Computed values

PBEsol+DMFT at 600 K, paramagnetic predicts that SrCoGeO4 (space group Cc) (double counting: following, kelvin: 600) has a paramagnetic DFT+DMFT gap of 3.3 eV, a largest PM-state long-lived site magnetic moment along one axis calculated with DMFT of 2.9 Bohr magnetons and a maximum root-mean-square z component of the instantaneous local moment in DMFT of 2.88 Bohr magnetons.
PBEsol+DMFT at 600 K, paramagnetic predicts that CaFeO3 (calcium ferrate(IV)) (space group P-1) (double counting: following, kelvin: 600) has a paramagnetic DFT+DMFT gap of 1.0 eV, a largest PM-state long-lived site magnetic moment along one axis calculated with DMFT of 3.8 Bohr magnetons and a maximum root-mean-square z component of the instantaneous local moment in DMFT of 3.97 Bohr magnetons.
PBEsol+DMFT at 600 K, paramagnetic predicts that CoIr2S4 (space group Fd-3m) (double counting: following, kelvin: 600) has a paramagnetic DFT+DMFT gap of 1.0 eV, a largest PM-state long-lived site magnetic moment along one axis calculated with DMFT of 2.8 Bohr magnetons and a maximum root-mean-square z component of the instantaneous local moment in DMFT of 2.83 Bohr magnetons.
PBEsol+DMFT at 600 K, paramagnetic predicts that Co3OF4 (space group Imm2) (double counting: following, kelvin: 600) has a paramagnetic DFT+DMFT gap of 4.8 eV, a largest PM-state long-lived site magnetic moment along one axis calculated with DMFT of 2.9 Bohr magnetons and a maximum root-mean-square z component of the instantaneous local moment in DMFT of 2.94 Bohr magnetons.
PBEsol+DMFT at 600 K, paramagnetic predicts that SrMnO2 (space group Cmcm) (double counting: following, kelvin: 600) has a paramagnetic DFT+DMFT gap of 1.0 eV, a largest PM-state long-lived site magnetic moment along one axis calculated with DMFT of 4.7 Bohr magnetons and a maximum root-mean-square z component of the instantaneous local moment in DMFT of 4.74 Bohr magnetons.
PBEsol+DMFT at 600 K, paramagnetic gives Ca2NiTcO6 (space group P21/c) (double counting: following, kelvin: 600) a paramagnetic DFT+DMFT gap of 0.0 eV, a largest PM-state long-lived site magnetic moment along one axis calculated with DMFT of 1.8 Bohr magnetons and a maximum root-mean-square z component of the instantaneous local moment in DMFT of 1.86 Bohr magnetons.
PBEsol+DMFT at 600 K, paramagnetic predicts that CdMn4O5 (space group I4/m) (double counting: following, kelvin: 600) has a paramagnetic DFT+DMFT gap of 2.3 eV, a largest PM-state long-lived site magnetic moment along one axis calculated with DMFT of 4.8 Bohr magnetons and a maximum root-mean-square z component of the instantaneous local moment in DMFT of 4.86 Bohr magnetons.
PBEsol+DMFT at 600 K, paramagnetic gives Ba2FeRuO6 (space group Fm-3m) (double counting: following, kelvin: 600) a paramagnetic DFT+DMFT gap of 1.1 eV, a largest PM-state long-lived site magnetic moment along one axis calculated with DMFT of 4.6 Bohr magnetons and a maximum root-mean-square z component of the instantaneous local moment in DMFT of 4.68 Bohr magnetons.
PBEsol+DMFT at 600 K, paramagnetic gives Cs2Mn3Te4 (space group Ibam) (double counting: following, kelvin: 600) a paramagnetic DFT+DMFT gap of 2.6 eV, a largest PM-state long-lived site magnetic moment along one axis calculated with DMFT of 4.8 Bohr magnetons and a maximum root-mean-square z component of the instantaneous local moment in DMFT of 4.79 Bohr magnetons.
PBEsol+DMFT at 600 K, paramagnetic predicts that beta-dicobalt chloride trihydroxide (double counting: following, kelvin: 600) has a paramagnetic DFT+DMFT gap of 4.2 eV, a largest PM-state long-lived site magnetic moment along one axis calculated with DMFT of 2.9 Bohr magnetons and a maximum root-mean-square z component of the instantaneous local moment in DMFT of 2.90 Bohr magnetons.
PBEsol+DMFT at 600 K, paramagnetic predicts that Li2CrO3 (space group Ama2) (double counting: following, kelvin: 600) has a paramagnetic DFT+DMFT gap of 1.1 eV, a largest PM-state long-lived site magnetic moment along one axis calculated with DMFT of 2.0 Bohr magnetons and a maximum root-mean-square z component of the instantaneous local moment in DMFT of 2.31 Bohr magnetons.
PBEsol+DMFT at 600 K, paramagnetic gives La2FeO2S2 (space group Ibam) (double counting: following, kelvin: 600) a paramagnetic DFT+DMFT gap of 1.2 eV, a largest PM-state long-lived site magnetic moment along one axis calculated with DMFT of 3.7 Bohr magnetons and a maximum root-mean-square z component of the instantaneous local moment in DMFT of 3.74 Bohr magnetons.
PBEsol+DMFT at 600 K, paramagnetic predicts that FeNbV2O8 (space group P2/m) (double counting: following, kelvin: 600) has a paramagnetic DFT+DMFT gap of 0.3 eV, a largest PM-state long-lived site magnetic moment along one axis calculated with DMFT of 4.6 Bohr magnetons and a maximum root-mean-square z component of the instantaneous local moment in DMFT of 4.66 Bohr magnetons.
PBEsol+DMFT at 600 K, paramagnetic predicts that Ca2FeO4 (space group P21/c) (double counting: following, kelvin: 600) has a paramagnetic DFT+DMFT gap of 1.6 eV, a largest PM-state long-lived site magnetic moment along one axis calculated with DMFT of 3.9 Bohr magnetons and a maximum root-mean-square z component of the instantaneous local moment in DMFT of 4.00 Bohr magnetons.
PBEsol+DMFT at 600 K, paramagnetic predicts that Sr2Mn2ZnP2O2 (space group I4/mmm) (double counting: following, kelvin: 600) has a paramagnetic DFT+DMFT gap of 0.7 eV, a largest PM-state long-lived site magnetic moment along one axis calculated with DMFT of 4.4 Bohr magnetons and a maximum root-mean-square z component of the instantaneous local moment in DMFT of 4.47 Bohr magnetons.
PBEsol+DMFT at 600 K, paramagnetic gives Fe2RuO3Cl4 (space group Immm) (double counting: following, kelvin: 600) a paramagnetic DFT+DMFT gap of 0.0 eV, a largest PM-state long-lived site magnetic moment along one axis calculated with DMFT of 4.7 Bohr magnetons and a maximum root-mean-square z component of the instantaneous local moment in DMFT of 4.75 Bohr magnetons.
PBEsol+DMFT at 600 K, paramagnetic predicts that K2NiIO6 (space group P1) (double counting: following, kelvin: 600) has a paramagnetic DFT+DMFT gap of 0.3 eV, a largest PM-state long-lived site magnetic moment along one axis calculated with DMFT of 1.0 Bohr magnetons and a maximum root-mean-square z component of the instantaneous local moment in DMFT of 1.37 Bohr magnetons.
PBEsol+DMFT at 600 K, paramagnetic gives Mn2ThO6 (space group P-31m) (double counting: following, kelvin: 600) a paramagnetic DFT+DMFT gap of 2.5 eV, a largest PM-state long-lived site magnetic moment along one axis calculated with DMFT of 2.9 Bohr magnetons and a maximum root-mean-square z component of the instantaneous local moment in DMFT of 3.13 Bohr magnetons.
PBEsol+DMFT at 600 K, paramagnetic predicts that Sr2CrVO6 (space group Fm-3m) (double counting: following, kelvin: 600) has a paramagnetic DFT+DMFT gap of 1.7 eV, a largest PM-state long-lived site magnetic moment along one axis calculated with DMFT of 2.8 Bohr magnetons and a maximum root-mean-square z component of the instantaneous local moment in DMFT of 3.01 Bohr magnetons.
PBEsol+DMFT at 600 K, paramagnetic gives orthorhombic lutetium manganite (double counting: following, kelvin: 600) a paramagnetic DFT+DMFT gap of 1.2 eV, a largest PM-state long-lived site magnetic moment along one axis calculated with DMFT of 3.9 Bohr magnetons and a maximum root-mean-square z component of the instantaneous local moment in DMFT of 3.96 Bohr magnetons. In the lab, LuMnO3 (P63cm) shows a band gap of 1.1 eV (single crystal, onset of optical conductivity).
PBEsol+DMFT at 600 K, paramagnetic predicts that MnB2O4 (space group C2/c) (double counting: following, kelvin: 600) has a paramagnetic DFT+DMFT gap of 5.9 eV, a largest PM-state long-lived site magnetic moment along one axis calculated with DMFT of 4.9 Bohr magnetons and a maximum root-mean-square z component of the instantaneous local moment in DMFT of 4.89 Bohr magnetons.
PBEsol+DMFT at 600 K, paramagnetic gives Cs2MnBrCl4 (space group P4/mmm) (double counting: following, kelvin: 600) a paramagnetic DFT+DMFT gap of 0.2 eV, a largest PM-state long-lived site magnetic moment along one axis calculated with DMFT of 4.1 Bohr magnetons and a maximum root-mean-square z component of the instantaneous local moment in DMFT of 4.14 Bohr magnetons.
PBEsol+DMFT at 600 K, paramagnetic predicts that CrCl2 (chromium dichloride) (space group Immm) (double counting: following, kelvin: 600) has a paramagnetic DFT+DMFT gap of 2.1 eV, a largest PM-state long-lived site magnetic moment along one axis calculated with DMFT of 4.0 Bohr magnetons and a maximum root-mean-square z component of the instantaneous local moment in DMFT of 4.03 Bohr magnetons.
PBEsol+DMFT at 600 K, paramagnetic predicts that Cu2FeI4 (space group I-42m) (double counting: following, kelvin: 600) has a paramagnetic DFT+DMFT gap of 1.8 eV, a largest PM-state long-lived site magnetic moment along one axis calculated with DMFT of 3.9 Bohr magnetons and a maximum root-mean-square z component of the instantaneous local moment in DMFT of 3.90 Bohr magnetons.
PBEsol+DMFT at 600 K, paramagnetic predicts that Sr4Fe3HfO12 (space group R-3) (double counting: following, kelvin: 600) has a paramagnetic DFT+DMFT gap of 0.3 eV, a largest PM-state long-lived site magnetic moment along one axis calculated with DMFT of 3.8 Bohr magnetons and a maximum root-mean-square z component of the instantaneous local moment in DMFT of 3.93 Bohr magnetons.
PBEsol+DMFT at 600 K, paramagnetic predicts that MnAlF5 (space group Cmcm) (double counting: following, kelvin: 600) has a paramagnetic DFT+DMFT gap of 6.8 eV, a largest PM-state long-lived site magnetic moment along one axis calculated with DMFT of 4.9 Bohr magnetons and a maximum root-mean-square z component of the instantaneous local moment in DMFT of 4.93 Bohr magnetons.
PBEsol+DMFT at 600 K, paramagnetic predicts that AgMnTiI6 (space group P312) (double counting: following, kelvin: 600) has a paramagnetic DFT+DMFT gap of 0.5 eV, a largest PM-state long-lived site magnetic moment along one axis calculated with DMFT of 4.8 Bohr magnetons and a maximum root-mean-square z component of the instantaneous local moment in DMFT of 4.86 Bohr magnetons.